SnGe2SiO8 in P3 / DFT-PBEsol / volume: 18.4 Å³/atom
cubic perovskite KNbO3 / DFT-PBE / energy relative to the R3m structure: 14.26 meV/atom
rocksalt ScN in Fm-3m, cubic / rev-vdW-DF2 / bulk modulus: 209 GPa; vs expt.: bulk modulus = 221 GPa (powder, synchrotron XRD in a diamond anvil cell to 53.9 GPa)
orthorhombic niobium chromium oxide Nb3CrO8 in Immm, orthorhombic / DFT (LDA) / net magnetic moment: 0.22 μB/atom
HfSnO4 in P-421m / DFT-PBEsol (remark: without LO-TO splitting) / highest zone-center phonon frequency: 770 cm-1
rhombohedral tin cadmium telluride SnCdTe2 in R-3m, rhombohedral / DFT-PBEsol / lattice constant a: 4.365 Å / lattice constant c: 21.03 Å / density: 6.981 g/cm³ / mean distance to the nearest neighbour: 3.046 Å / shortest distance from Sn to its first shell of neighbours: 3.120 Å / longest distance from Sn to its first shell of neighbours: 3.120 Å
ScGe2TaO6 in Fm-3m, at 3 GPa / DFT-PBEsol / mean electron effective mass: 0.27 m_e
orthorhombic lead bismuth vanadium oxide Pb2BiVO6 in Pmm2, orthorhombic / DFT-PBE / hole mass (harmonic mean over directions): 1.365 m_e
TaMoSe2S2, atomically thin sheet / r2SCAN+rVV10 / theoretical band gap: 0.00 eV
tungsten sulfide WS2, atomically thin sheet, in the WSe2 lattice / rev-vdW-DF2 / electron affinity: 4.72 eV
PbTiO2S in P4mm, at 5 GPa / DFT-PBE (remark: without LO-TO splitting) / highest zone-center phonon frequency: 465 cm-1
InBiTe in P3m1 / PET-OMAD-S (machine-learned potential) / formation energy: -0.09 eV/atom
cubic lanthanum bismuth titanium oxide La2BiTiO6 in Fm-3m, cubic / AM05 (remark: doubtful: it includes the strain energy of another functional's geometry) / formation energy: -2.43 eV/atom
SnCd3Se3Te in Pm, on the lattice of SnGe3Se3Te / rev-vdW-DF2 / density of states within about 0.2 eV of the Fermi level: 0.174 states/eV per atom
trigonal RbAu3NI in P3m1, trigonal / DFT-PBEsol / volume: 28.3 Å³/atom
tetragonal cadmium chromium oxide CdCr4O9 in P4/n, tetragonal / PBE+U / formation energy: -1.75 eV/atom
TaO2F in P42/mmc / HSE06@PBE / theoretical band gap: 3.88 eV; vs expt.: TaO2F (Pm-3m): optical gap = 4.1 eV (powder, diffuse reflectance)
tetragonal hafnium titanium oxide HfTiO4 in I41md, tetragonal, biaxially strained by +2.25% in the (001) plane, cell otherwise fixed / TPSS / hole mass (harmonic mean over directions): 2.812 m_e / energy relative to the unstrained cell: 14.23 meV/atom / mean in-plane stress, positive in tension: 8.882 GPa
rhombohedral Hf5CN4 in R-3m, rhombohedral / MACE-MPA-0 (machine-learned potential) / lowest optical phonon at the zone centre (negative if imaginary): 70.56 cm⁻¹
hcp K / DFT-PBEsol / density: 0.938 g/cm³; vs expt.: K (Im-3m): density = 0.862 g/cm³ (at STP)
monoclinic tungsten molybdenum oxide WMoO4 in Cm, monoclinic / PBE+D3(BJ) (remark: doubtful) / mean electron effective mass: 0.65 m_e
orthorhombic barium calcium zirconium oxide BaCaZr2O6 in Pmm2, orthorhombic / r2SCAN+rVV10 (remark: doubtful: it includes the strain energy of another functional's geometry) / formation energy: -3.63 eV/atom
trigonal tantalum nitride Ta2N in P-3m1, trigonal, [0001] axis strained uniaxially by -3.6% / SevenNet-l3i5 (machine-learned potential) / energy relative to the unstrained cell: 14.69 meV/atom / uniaxial stress, positive in tension: -9.730 GPa
orthorhombic vanadium titanium silicide VTiSi2 in Cmmm, orthorhombic, [001] axis strained uniaxially by +3% / DFT-r2SCAN (remark: doubtful) / energy relative to the unstrained cell: 6.927 meV/atom